First-principles data

compound & space group & functional & remark & V/N [Å³/atom] & measured \\
\hline
thortveitite (scandium disilicate) & C2/m & SevenNet-0+D3(BJ) (machine-learned potential) & - & 11.6 & volume = 11.47 Å³/atom (diffraction) \\
face-centered cubic lanthanum & - & PBEsol & - & 33.4 & volume = 37.03 Å³/atom (diffraction) \\
H2CuSO5 & P-1 & PBE+D3(BJ) & - & 10.0 & volume = 9.69 Å³/atom (100 K, diffraction) \\
cobalt carbonate & R$\bar{3}$c & PBE & not the ground state & 9.5 & volume = 9.37 Å³/atom (diffraction) \\
BaSrZr$_2$O$_6$ & P4/mmm & PBE & - & 14.8 & - \\
Ba2ZrTiO6 & P4/mmm & LDA & - & 13.3 & - \\
TiMnIr$_2$Br$_{12}$ & C2 & vdW-DF-cx & - & 26.7 & - \\
SbVTe$_4$ & Pmn2$_1$ & PET-OMAD-S (machine-learned potential) & - & 26.9 & - \\